Calculated properties

[PBE] MoGdB3 [P21/m]: ΔHf = -0.58 eV atom⁻¹
[r²SCAN] BiAu2 [Fd-3m]: calculated bandgap = 0.00 eV [measured: band gap = 0 eV (a metal, no gap)]
[PBE+U] alpha-iron(III) fluoride: D_calc = 3.30 g/cm^3 [measured: density = 3.52 g/cm³ (293 K)]
[the RPA on the volume (on PBEsol's orbitals)] M-fergusonite lutetium niobate: V0 (RPA) = 12.02 Å^3/atom
[HSE06+D3] HeHg3 [P63/mmc]: average volume per atom = 23.2 Å^3/atom
[r²SCAN] TlLaBr4 [R-3m]: net magnetization = 0.00 μ_B/atom
[r2SCAN+U] Cs3FeO5P [Cc]: calculated minimum direct energy gap = 1.34 eV
[r²SCAN] BiAu4Ca [F-43m]: calculated bandgap = 0.00 eV
[G₀W₀@r2SCAN] BeHCl [Cmc21], start: r²SCAN: minimum direct G0W0 band gap (r2SCAN starting point) = 8.94 eV, Eg,dir − Eg (G0W0 on r2SCAN) = 0.21 eV
[r2SCAN+rVV10] platinum(II) iodide [R-3]: D_calc = 7.45 g/cm^3, energy of cohesion = 3.07 eV atom⁻¹ [measured: PtI2 (P21/c): density = 7.65 g/cm³; PtI2 (phase not stated): cohesive energy = 2.87 eV per atom (heats of formation)]
[r2SCAN+U+rVV10] ReCoO4 [Immm]: D_calc = 8.06 g/cm^3
[r2SCAN+U+rVV10] Mn(BF4)F2 [P21]: ΔHf = -2.86 eV atom⁻¹
[HSE06] Cu5LuS4 [P2/m]: average volume per atom = 17.0 Å^3/atom
[r2SCAN+U+rVV10] fairfieldite (Ca2Mn(PO4)2·2H2O): largest atom-resolved magnetic moment = 4.26 μ_B, volume magnetization μ0M = 0.00 T, energy change from FM to the most stable non-FM ordering = -1 meV per magnetic atom
[r2SCAN+rVV10] AuLaO [R-3m]: average volume per atom = 21.1 Å^3/atom
[r2SCAN+rVV10] AlThTe3 [R-3]: D_calc = 5.93 g/cm^3, energy relative to the most stable decomposition products = 130 meV per atom, energy of cohesion = 4.42 eV atom⁻¹
[HSEsol] PdRb2I4Br2 [I4/mmm]: net magnetization = 0.00 μ_B/atom
[r2SCAN+rVV10] Ba4SbSe2 [Cmmm]: ΔHf = -1.75 eV atom⁻¹
[a study of an altermagnet's splitting in HSE06 (with r2SCAN+rVV10's k-mesh correction)] PtPd2Cu3Tl2O8 [C2/c] (remark: from a coarse k-mesh): mean altermagnetic spin-splitting energy calculated with the HSE06 hybrid functional = 0.065 eV
[PBE] C15 Co2Zr [Fd-3m]: ΔHf = -0.33 eV atom⁻¹ [measured: formation enthalpy = -107 kJ/mol, or -0.371 eV/atom (298 K, direct synthesis calorimetry)]
[r2SCAN+rVV10] Ag2KP3 [C2/c]: ΔHf = -0.18 eV atom⁻¹
[r2SCAN+rVV10] FeTlBr4 [Pnna]: D_calc = 4.95 g/cm^3, energy relative to the most stable decomposition products = -43 meV per atom, energy of cohesion = 3.01 eV atom⁻¹
[PBEsol+DMFT at 600 K with U = 12 eV] infinite-layer CuCaO2, u: 12.0, double counting: following, kelvin: 600: relative DMFT spectral weight of the magnetic ions at the poorer gap edge (taken as 0 for no gap or a gap set by a wide band) = 0.0 %
[r2SCAN+U] Mn2YAsF4 [Pmm2]: net magnetization = 0.00 μ_B/atom